We ran PBEsol on Al1 Ga1 In1 Sb3 (Imm2, no. 44) (+1% (100) biaxial strain) (remark: without LO-TO splitting) and found that its highest-frequency Γ mode without LO–TO splitting is 312 cm⁻¹.
When As1 Ga7 P6 (Cm, no. 8) is calculated with PBEsol, the ΔHf is -0.39 eV atom⁻¹.
We ran PW91 on La1 Lu1 O3 (P21/m, no. 11) (remark: doubtful: it includes the strain energy of another functional's geometry) and found that its ΔHf is -3.53 eV atom⁻¹.
When Co1 Mn1 Ni1 Pt1 (Pmmm, no. 47) (+3% (001) biaxial strain) is calculated with PBE, the density of states within about 0.2 eV of the Fermi energy is 1.247 states/eV per atom, the average Fermi velocity is 2.603 10⁵ m/s, the spin polarisation of the electronic states near the Fermi level is -2.23 % and the maximum site-projected spin moment is 3.140 Bohr magnetons.
When SnGeSi4 (Imm2) (-2.25% biaxial strain in the (001) plane, other dimensions held) is calculated with HSE06@PBE (remark: doubtful: the step to a band edge, which was taken from another method's bands, may not hold here), the calculated Eg is 0.79 eV.
We ran WC on CoAg2Al2 (R-3m) (no spin) and found that its density of states within about 0.4 eV of the Fermi energy is 0.582 states/eV per atom.
We ran WC on Ge1 Si1 Ti1 (C2/c, no. 15) (+1.6% (001) biaxial strain, out-of-plane dimension fixed) and found that its density of states within about 0.2 eV of the Fermi energy is 0.361 states/eV per atom.
We ran PBE on Ge5 Si9 (R3m, no. 160) (+0.75% [0001] uniaxial strain) and found that its calculated Eg is 0.45 eV.
We ran PBEsol on beta-NaFeO2-type MgSiN2 (keeping the MnSiN2 lattice) and found that its average nearest-neighbor distance is 1.814 Å and its average distance from the Mg site to its 4 nearest neighbors is 2.067 Å.
We ran AM05 on hcp Pt (P63/mmc) and found that its calculated Eg is 0.00 eV. When Pt (phase not stated) is measured, the band gap is 0 eV (a metal, no gap).
When Sb4 Se1 Te1 (P-3m1, no. 164) is calculated with PBEsol, the mean atomic volume is 28.7 A^3/atom.
When Pt1 S4 Sn1 (C2/m, no. 12) (+2% (100) biaxial strain, out-of-plane dimension fixed) is calculated with PBE+D3(BJ), the average nearest-neighbor distance is 2.441 Å, the minimum distance from S to its nearest neighbors is 2.402 Å and the largest S–ligand distance in the first coordination shell is 2.605 Å.
We ran LDA on Hg1 Mg3 S4 (P3m1, no. 156) and found that its direction-averaged hole mass mh (harmonic mean) is 0.432 m0.
When BiSbSe2Te (R3m) is calculated with LDA (VWN) (remark: doubtful: the gap is so narrow that the bands may be inverted), the direction-averaged hole mass mh (harmonic mean) is 0.119 m0.
We ran PBE on Cs2 Cu2 Se4 Ti1 (P42/mcm, no. 132) and found that its CBM effective mass is 0.82 m0.
When Mg3 P2 (Pn-3m, no. 224) is calculated with r²SCAN, the mean atomic volume is 21.4 A^3/atom. When it is measured, the volume is 20.75 Å³/atom (diffraction).
We ran PET-OMat-S (machine-learned potential) on ZrTa3C4 (Pmmm) and found that its mean atomic volume is 11.6 A^3/atom.
We ran LDA on C1 N2 Nb1 Ta1 V1 (Amm2, no. 38) (+3% (010) biaxial strain, out-of-plane dimension fixed) and found that its density of states within about 0.4 eV of the Fermi energy is 0.319 states/eV per atom.
When AgMnF4 (P-43m) is calculated with PBEsol, the ΔHf is -1.57 eV atom⁻¹.
We ran PBE on O6 Pb2 Ti1 Zr1 (Pmm2, no. 25) (-0.5% (100) biaxial strain) and found that its calculated Eg is 2.32 eV.
We ran optB88-vdW on Si1 Th1 (P63/mmc, no. 194) (wurtzite starting geometry) (remark: doubtful: it includes the strain energy of another functional's geometry) and found that its total energy with respect to the Pnma structure is 468.6 meV per atom.
When CsRbSc2Se4 (C2/m) (-1.5% uniaxial strain along [001]) is calculated with PBE (remark: doubtful), the CBM effective mass is 0.64 m0.
We ran PBEsol on Pt3Cd3Sn2 (Pm) (remark: doubtful) and found that its unit cell dimension b is 4.300 Å, its lattice constant c is 6.256 Å and its largest Sn–ligand distance in the first coordination shell is 2.928 Å.
When Li6MnCl8 (Fm-3m) is calculated with r²SCAN, the maximum site-projected spin moment is 4.511 Bohr magnetons.
When Co2 F9 Mn1 Rb3 (P63/mmc, no. 194) is calculated with r²SCAN, the magnetic moment per atom is 0.73 μB per atom.
When a freestanding sheet of Ga1 In1 Se2 is calculated with HSE06@PBE (remark: doubtful), the E_vac − E_CBM is 4.36 eV.
When As3 Ga1 In1 Sb1 (P3m1, no. 156) (keeping the InGaAlAs3 lattice) is calculated with PBE, the average nearest-neighbor distance is 2.508 Å and the average distance from the Sb site to its 4 nearest neighbors is 2.682 Å.
When Fe1 Mn1 O6 P2 (R3, no. 146) is calculated with MACE-MPA-0 (machine-learned potential) (remark: doubtful: it relaxed to a cell whose proportions differ from the given one's by over 8%), the mean atomic volume is 18.9 A^3/atom.
We ran PBEsol on Al1 La2 O6 Sc1 (P4/mmm, no. 123) and found that its mean atomic volume is 11.9 A^3/atom.
When La1 Lu1 S8 Ta2 (Cm, no. 8) is calculated with PBE, the ρ is 5.375 g/cm3, the average nearest-neighbor distance is 2.445 Å, the lattice parameter a is 18.15 Å, the unit cell dimension b is 4.773 Å, the lattice constant c is 6.651 Å and the β angle of the conventional unit cell is 90.80 °.
We ran PBE+D3 on Al1 As1 B1 N1 (P-6m2, no. 187) and found that its CBM effective mass is 0.24 m0.
We ran PBE+D3(BJ) on As1 Ga1 In1 P1 (R3m, no. 160) (remark: without LO-TO splitting) and found that its highest-frequency Γ mode without LO–TO splitting is 319 cm⁻¹.